First-principles data

isokite (CaMgPO<sub>4</sub>F), neutral phosphorus-site vacancy, 48-atom simulation cell; HSE06; calculated largest E<sub>g</sub> near the Fermi energy: 3.003 eV; calculated E<sub>LUMO</sub> − E<sub>HOMO</sub>: 2.125 eV; cell spin magnetic moment: 1 μB; largest on-site spin moment: 0.596 μB
sillimanite (Al<sub>2</sub>SiO<sub>5</sub>) (Pnma); HSEsol; calculated largest E<sub>g</sub> near the Fermi energy: 7.090 eV; calculated E<sub>LUMO</sub> − E<sub>HOMO</sub>: 7.090 eV [measured: band gap = 9.1 eV (single crystal, XPS valence edge plus core-level electron energy loss onset)]